{"compound": "silica", "space_group": "P6222, no. 180", "system": "under uniaxial strain of +2.4% in the [0001] direction", "method": "evGW@r2SCAN", "calculated direct band gap [eV]": 9.839, "measured": "unstrained SiO2 (P42/mnm): optical gap = 8.75 eV (single crystal, 290 K, optical absorption threshold)"}
{"compound": "NpRu2Ge2", "space_group": "I4/mmm", "method": "PBEsol", "volume per atom [A^3/atom]": 17.2}
{"compound": "Rh3Pu", "space_group": "Pm-3m, no. 221", "system": "(111) biaxial strain, ε = +2.4%", "method": "PET-OMat-S (machine-learned potential)", "volume per atom [A^3/atom]": 16.9, "measured": "unstrained Rh3Pu (Pm-3m): volume = 16.11 Å³/atom (diffraction)"}
{"compound": "GaSF", "space_group": "P3m1", "system": "at 1 GPa", "method": "MACE-MPA-0+D3(BJ) (machine-learned potential)", "volume per atom [A^3/atom]": 19.7}
{"compound": "RuTiBr6", "space_group": "P-31m, no. 162", "method": "r2SCAN+rVV10", "unit-cell edge length a [Å]": 6.473, "unit-cell edge length c [Å]": 5.985, "ρ [g/cm3]": 4.804, "average nearest-neighbor distance [Å]": 2.517, "minimum distance from Ru to its nearest neighbors [Å]": 2.516, "longest Ru bond length in the first coordination shell [Å]": 2.516}
{"compound": "Mg3SrSiN4", "space_group": "Cm, no. 8", "method": "PBEsol", "remark": "doubtful", "reciprocal of the direction-averaged inverse hole effective mass [mₑ]": 1.137}
{"compound": "gadolinium cuprate", "space_group": "I4/mmm, no. 139", "system": "under an applied pressure of 8 GPa", "method": "PBEsol", "net magnetic moment μ [μ_B/atom]": 2.00}
{"compound": "Sn2Rh2YMg", "space_group": "P-3m1, no. 164", "system": "in the MgYRh2Ge2 lattice", "method": "HSE06", "C33 [GPa]": 180.1, "C44 [GPa]": 91.19, "ν_VRH": 0.330, "polycrystalline P-wave velocity [km s⁻¹]": 5.402, "transverse wave speed cT in a polycrystalline solid [km s⁻¹]": 2.722, "θD from elastic constants [K]": 351.1}